First-principles data

Crystal, Space group, Case, experiment, Method, Remark, Result
LuTiO3Cl, "C2/m, no. 12", under biaxial strain of +1.6% in the (010) plane, -, PBE, -, calculated electronic band gap 3.1 eV
Al3InN4, "I4/mmm, no. 139", -, -, MACE-MPA-0 (machine-learned potential), -, volume 10 Å³/atom
Ge2PbC3, "P3m1, no. 156", -1.5% [0001] uniaxial strain, -, r²SCAN, -, calculated electronic band gap 0.0 eV
NaSrTa2O6, "Cmmm, no. 65", under biaxial strain of +1% in the (001) plane, -, PET-OMAD-S (machine-learned potential), doubtful, volume 13 Å³/atom
TiSiC2, "P6_3mc, no. 186", strained +3.38% in shear between [1-100] and [0001], -, PBEsol, -, calculated minimum direct band gap 0.973 eV
CoPtCu, "I4mm, no. 107", -, -, PBE, -, enthalpy of formation 0.0 eV/atom
TaTi2S4Se2, "P-3m1, no. 164", -, -, optB88-vdW, -, electronic density of states near the Fermi level (within about 0.2 eV) 0.344 states/eV per atom
infinite-layer SrFeO2, "P4/mmm, no. 123", (100)-layered antiferromagnetic order, -, optB88-vdW, -, net spin moment 0.0 μB/atom
NiGa2S4, C2/m, +1.5% uniaxial strain along [010], -, rev-vdW-DF2, -, cell length a 6.247 Å; lattice parameter b 3.668 Å; unit-cell parameter c 11.97 Å; theoretical density 3.951 g/cm3; average nearest-neighbour interatomic distance 2.283 Å; shortest bond length from S to its first coordination sphere 2.234 Å
HfCo2, Fd-3m, -, formation enthalpy = -0.408 eV per atom (by direct synthesis calorimetry), PBE, doubtful: it includes the strain energy of another functional's geometry, enthalpy of formation -0.3 eV/atom
Co3Si, "P6_3/mmc, no. 194", (0001)-layered antiferromagnetic order, -, optB88-vdW, -, electronic density of states near the Fermi level (within about 0.2 eV) 1.087 states/eV per atom; largest on-site spin moment 0.000 Bohr magnetons
Ag2CdSn, "P3m1, no. 156", under biaxial strain of +3% in the (10-10) plane, -, PBE, -, unit-cell parameter c 10.07 Å; theoretical density 8.490 g/cm3; average nearest-neighbour interatomic distance 2.962 Å; shortest bond length from Sn to its first coordination sphere 3.099 Å; maximum first-shell bond length around tin 3.543 Å; strain perpendicular to the (10-10) plane -4.469 %
Mg2ZnO3, "P3m1, no. 156", ordered P3m1 structure with 33% unlike-atom pairs, -, rigid-ion Morse (force field), -, volume 12 Å³/atom
Al4TeSe2S, "P3m1, no. 156", -, -, PBEsol, -, calculated minimum direct band gap 1.162 eV
MgGeN2, "R3m, no. 160", under biaxial strain of +1.5% in the (0001) plane, -, MACE-MPA-0 (machine-learned potential), -, lowest q = 0 optical phonon frequency ν_opt (minus sign if imaginary) 153.3 1/cm
Be4TeO7, F-43m, -1.5% biaxial strain in the (111) plane, unstrained Be4TeO7 (F-43m): volume = 9.06 Å³/atom (diffraction), PBEsol, -, volume 9 Å³/atom
InSbSeTe2, R3m, +0.75% uniaxial strain along [1-100], -, LDA, -, energy difference ΔE with respect to the unstrained lattice 0.300 meV atom⁻¹; tension-positive uniaxial stress 0.449 GPa
ZnHgS2, "P-4m2, no. 115", -, -, r2SCAN+D4, -, volume 22 Å³/atom
δ′-NbN, -, under biaxial strain of -1% in the (11-20) plane, -, r²SCAN, doubtful: it includes the strain energy of another functional's geometry, energy difference ΔE with respect to the unstrained lattice 12.07 meV atom⁻¹
PtNi3Ge2Si2, Pm, +1% uniaxial strain along [001], -, MACE-MPA-0 (machine-learned potential), -, volume 14 Å³/atom
HfZr4NbN6, "Cm, no. 8", -, -, PET-MAD-S 1.6 (machine-learned potential), -, enthalpy of formation -1.8 eV/atom
HfSnO4, "Cmmm, no. 65", -, -, HSE06@PBE, -, calculated minimum direct band gap 4.371 eV
LiMgPtSn, "F-43m, no. 216", -, -, PBE, -, C44 70.02 GPa; ν_H 0.294; longitudinal wave velocity of the polycrystalline aggregate 4.187 km s⁻¹; polycrystalline transverse sound velocity 2.260 km s⁻¹; Debye temperature from elastic constants 290.3 K
Hf2TiS6, -, "2D sheet, both in-plane lattice constants changed by -0.75%", -, PBEsol, -, average nearest-neighbour interatomic distance 2.462 Å; thickness between the outermost atoms 2.978 Å; shortest bond length from Ti to its first coordination sphere 2.417 Å; maximum first-shell bond length around titanium 2.435 Å